Calculated properties

## Ga6P5As in Pmm2, No. 25
PBE results
calculated widest DOS gap near the Fermi level EF: 1.253 eV
calculated E_gap (HOMO-LUMO): 1.253 eV

## ScInAlN3 in P-3m1, No. 164, Ti replacing Sc (Ti_Sc), sublattice concentration 1/8
PBE0 results
remark: doubtful: the k-mesh, or the interpolation on it, may be too coarse
calculated widest DOS gap near the Fermi level EF: 2.215 eV
total spin magnetic moment of the cell: 0.500 μ_B
highest spin moment of any atom: 0.288 μ_B

## InAlAsP in Pmm2, No. 25, neutral P antisite on the As site (P_As), 32-atom supercell
HSE06@PBE results
calculated widest DOS gap near the Fermi level EF: 1.828 eV
calculated E_gap (HOMO-LUMO): 1.828 eV

## strontium titanium trioxide (SrTiO3) in P4/mmm, No. 123, Cl replacing O (Cl_O) (site 2 of 2), 1-in-18 doping, with +1.5% equibiaxial strain parallel to (001)
r²SCAN results
calculated widest DOS gap near the Fermi level EF: 2.270 eV
calculated E_gap (HOMO-LUMO): 0.000 eV
measured: undoped SrTiO3 (cubic perovskite, Pm-3m): band gap = 3.2 eV

## 4H-carborundum in P63mc, No. 186, P replacing C (P_C) (site 1 of 2), 1-in-16 doping, with -1.6% equibiaxial strain parallel to (0001)
WC results
calculated widest DOS gap near the Fermi level EF: 0.714 eV
calculated E_gap (HOMO-LUMO): 0.000 eV
measured: undoped SiC (4H polytype, P63mc): band gap = 3.26 eV

## LiPF6 in R-3, Ge substituting for P, under +3% of biaxial strain in the (0001) plane (on the ordered crystal's own axes), 1 in 4
r²SCAN+rVV10 results
calculated widest DOS gap near the Fermi level EF: 7.545 eV
calculated E_gap (HOMO-LUMO): 0.000 eV

## Y3AlN4 in P-43m
r²SCAN0 results
calculated widest DOS gap near the Fermi level EF: 2.678 eV
calculated E_gap (HOMO-LUMO): 2.678 eV

## Ge3SiO8 in C2/m, No. 12, Ga replacing Ge (Ga_Ge) (site 1 of 2), doped with 11.1% gallium
r²SCAN+D3(BJ) results
calculated widest DOS gap near the Fermi level EF: 3.297 eV
calculated E_gap (HOMO-LUMO): 0.000 eV

## InGaAlN3 in P3m1, No. 156
r²SCAN results
calculated widest DOS gap near the Fermi level EF: 1.142 eV
calculated E_gap (HOMO-LUMO): 1.142 eV

## silicon(IV) oxide (SiO2) in C2, No. 5, neutral O self-interstitial (O_i), 24-atom supercell
r²SCAN results
calculated widest DOS gap near the Fermi level EF: 5.352 eV
calculated E_gap (HOMO-LUMO): 5.352 eV
measured: undoped SiO2 (amorphous): band gap = 9.1 eV

## disilicon dinitride oxide (Si2N2O) in Cmc21, No. 36, neutral missing N atom (v_N), 30-atom supercell
HSE06@PBE results
calculated widest DOS gap near the Fermi level EF: 2.161 eV
calculated E_gap (HOMO-LUMO): 1.665 eV
total spin magnetic moment of the cell: 1 μ_B
highest spin moment of any atom: 0.179 μ_B

## SrSc2ZrO6 in Pmc21, No. 26
HSEsol results
calculated widest DOS gap near the Fermi level EF: 5.185 eV
calculated E_gap (HOMO-LUMO): 5.185 eV

## MgZn2O3 in Pmm2, neutral O vacancy (site 4 of 4), 24-atom cell
HSE06@PBE results
calculated widest DOS gap near the Fermi level EF: 2.011 eV
calculated E_gap (HOMO-LUMO): 2.011 eV
measured: MgZn2O3 (alloy, P63mc): band gap = 3.99 eV (film, optical transmission)

## cadmium monosulfide (CdS) in R3m, No. 160, -0.75% biaxial strain in the (111) plane
PBE0@PBE results
calculated widest DOS gap near the Fermi level EF: 2.884 eV
calculated E_gap (HOMO-LUMO): 2.884 eV
measured: unstrained CdS (P63mc): band gap = 2.58 eV (at 1.3 K)

## Sn3GeO8 in Cmmm, No. 65
HSE06@PBE results
calculated widest DOS gap near the Fermi level EF: 2.691 eV
calculated E_gap (HOMO-LUMO): 2.691 eV

## SnGe2Si3N8 in Pm, No. 6, Hf replacing Si (Hf_Si) (site 1 of 3), sublattice concentration 1/6
r²SCAN results
calculated widest DOS gap near the Fermi level EF: 2.760 eV
calculated E_gap (HOMO-LUMO): 2.760 eV